DFT results

| crystal | space group | case | method | remark | calculated bandgap energy [eV] | experimental value |
|---|---|---|---|---|---|---|
| TlCl | Pm-3m | - | PW91+SOC | - | 1.85 | band gap 3.22 eV (indirect) |
| SnTiCa$_2$O$_6$ | I4/m | - | r²SCANh | - | 4.78 | - |
| Al$_3$Sc$_2$YN$_6$ | C2/m | biaxial ε$_∥$ = +2%, (001) plane | PBE0 | - | 2.84 | - |
| Na3As-type Na$_3$Sb | - | - | HSEsol | - | 1.04 | band gap 1.1 eV (hexagonal, n-type photocathode) |
| TiW$_3$S$_4$Te$_4$ | Pm | - | vdW-DF-C09 | - | 0.00 | - |
| cristobalite-like BPO$_4$ | - | biaxial ε$_∥$ = +2.25%, (001) plane | HSE06@PBE | - | 9.44 | - |
| ordered Hf$_{0.5}$Ti$_{0.5}$O$_2$ | I$\bar{4}$m2 | uniaxial [001] strain of +2%, laterally clamped | GW (G₀W₀@PBE) | - | 4.03 | Hf0.5Ti0.5O2 (orthorhombic, Pbcn): optical gap 3.42 eV (nanostructure, nanocrystalline sputtered film, allowed indirect transition, optical transmission) |
| Hg2STe | P-4m2 | - | DFT (r2SCAN) | - | 0.00 | - |
| CNH$_6$F | - | freestanding sheet | DFT (r2SCAN) | doubtful | 5.85 | - |
| ordered Cd$_{0.5}$Zn$_{0.5}$Se | R3m | - | PBE+D4 | - | 0.65 | Cd0.5Zn0.5Se (alloy, F-43m): band gap 2.1 eV (experimental value quoted from Adachi's 2009 compilation) |
| FeBiO$_3$ | R3m | - | vdW-DF-C09 | - | 0.65 | - |
| CSi$_3$ | P$\bar{4}$m2 | - | SCAN | - | 0.00 | - |
| ZnTe | Cmcm | - | HSEsol | - | 0.00 | ZnTe (phase not stated): band gap 2.26 eV (300 K, direct; zincblende and wurtzite not distinguished) |
| wurtzite MgSe | P63mc | - | hybrid DFT (HSE06) | - | 3.65 | MgSe (zinc blende, F-43m): band gap 4.05 eV (300 K) |
| NiFeMn$_6$ | Pm$\bar{3}$ | - | DFT (r2SCAN) | doubtful | 0.00 | - |
| Al$_2$GaYO$_6$ | R3 | R3 ordering, 100% unlike pairs | DFT (PBE) | - | 4.05 | - |